SiSnGe2O8 (Imm2) | mBJ | calculated smallest direct gap: 3.750 eV
1T-NbTe2 (P-3m1) | rVV10 | volume: 27.9 Å³ per atom [experimental value: NbTe2 (C2/m): volume = 26.20 Å³/atom (diffraction)]
Th2NAsO (P3m1) | PBE0 | calculated smallest direct gap: 2.393 eV
magnesium vanadium oxide (MgV2O6) (C2/m), (001) in-plane biaxial strain of +0.8% | DFT-r2SCAN (remark: doubtful: this method may have relaxed the cell to another structure than the given one; without LO-TO splitting) | top optical phonon: 1014 cm⁻¹ [experimental value: unstrained MgV2O6 (monoclinic brannerite-type, C2/m): highest zone-centre phonon = 922 cm⁻¹ (powder, 300 K, Raman)]
Zn3PI3 (Pm), -3.6% uniaxial strain along [100], other dimensions held | DFT-r2SCAN | static permittivity: 8.8
SnGe8Si3 (Pmm2) | v2-sregTM (remark: doubtful: the gap is so narrow that the bands may be inverted) | mean electron mass: 0.28 electron masses
barium sulfide (BaS3) (P-421m) | DFT-PBEsol | density: 4.100 g/cm³ | mean distance to the nearest neighbour: 2.357 Å | lattice constant a: 6.793 Å | lattice constant c: 4.099 Å | mean distance from the S site to its first shell of neighbours: 2.663 Å [experimental value: density = 3.94 g/cm³, a = 6.871, c = 4.168 Å (single crystal, X-ray diffraction)]
Pb3Sn2SeTe4 (R-3m) | optB88-vdW | calculated band gap: 0.38 eV